In5Al3Sb8 (space group R3m)
functional: r²SCAN
remark: without LO-TO splitting
highest-frequency Γ mode without LO–TO splitting: 320 cm^-1

cubic Rh3Ru (space group Pm-3m), lattice fixed to that of Rh3Co
functional: GGA-PBEsol
remark: without LO-TO splitting
highest-frequency Γ mode without LO–TO splitting: 250 cm^-1

tetragonal CsInTe2 (space group I-4m2)
functional: MACE-MPA-0 (machine-learned potential)
remark: without LO-TO splitting
highest-frequency Γ mode without LO–TO splitting: 145 cm^-1

rhombohedral Li2TiCl6 (space group R-3), lattice fixed to that of Li2HfCl6
functional: rev-vdW-DF2
remark: without LO-TO splitting
highest-frequency Γ mode without LO–TO splitting: 368 cm^-1

Hf3Se2 (space group I4/mmm)
functional: rev-vdW-DF2
remark: without LO-TO splitting
highest-frequency Γ mode without LO–TO splitting: 191 cm^-1

Ba2OsBiO6 (space group R-3)
functional: HSE
remark: not the ground state; without LO-TO splitting
highest-frequency Γ mode without LO–TO splitting: 756 cm^-1

3R-MoSe2 (space group R3m), uniaxial ε_[11-20] = +1.5%, ε⊥ = 0
functional: GFN1-xTB (tight binding)
remark: without LO-TO splitting
highest-frequency Γ mode without LO–TO splitting: 287 cm^-1
experimental value: MoSe2 (2H, P63/mmc): highest zone-centre phonon 353 cm⁻¹ (few layers, film, 2 layers, 300 K, confocal Raman)

MgAg2SiTe4 (space group I-4)
functional: GGA-PBEsol
remark: without LO-TO splitting
highest-frequency Γ mode without LO–TO splitting: 335 cm^-1

orthorhombic BaCaZnBi2 (space group Cmc2_1)
functional: PET-OMAD-S+D3(BJ) (machine-learned potential)
remark: without LO-TO splitting
highest-frequency Γ mode without LO–TO splitting: 230 cm^-1

tetragonal LiAg3I4 (space group I-42m), +3% biaxial strain in (001), no Poisson relaxation
functional: r²SCAN
remark: without LO-TO splitting
highest-frequency Γ mode without LO–TO splitting: 226 cm^-1

tetragonal Ir5Al4Ge (space group P4/mmm), -2% uniaxial strain parallel to [110]
functional: GGA-PBEsol
remark: doubtful: the k-mesh, or the interpolation on it, may be too coarse; without LO-TO splitting
highest-frequency Γ mode without LO–TO splitting: 427 cm^-1

hexagonal VMoS2Se2 (space group P-6m2)
functional: r2SCAN+rVV10
remark: without LO-TO splitting
highest-frequency Γ mode without LO–TO splitting: 427 cm^-1

primitive-mixed CuAu Cu2ZnSnS4, -3.6% biaxial strain in (001), no Poisson relaxation
functional: GGA-PBEsol
remark: without LO-TO splitting
highest-frequency Γ mode without LO–TO splitting: 361 cm^-1
experimental value: unstrained Cu2ZnSnS4 (I-4): highest zone-centre phonon 352 cm⁻¹ (single crystal, polarised Raman scattering)

orthorhombic Li2SiSe3 (space group Imm2), lattice fixed to that of Li2GeSe3
functional: r²SCAN
remark: without LO-TO splitting
highest-frequency Γ mode without LO–TO splitting: 476 cm^-1

rhombohedral Sr2Au3Ge (space group R-3m), under biaxial strain of -0.75% in the (0001) plane
functional: HSE
remark: without LO-TO splitting
highest-frequency Γ mode without LO–TO splitting: 148 cm^-1

SrInGeH (space group P3m1)
functional: HISS
remark: without LO-TO splitting
highest-frequency Γ mode without LO–TO splitting: 1127 cm^-1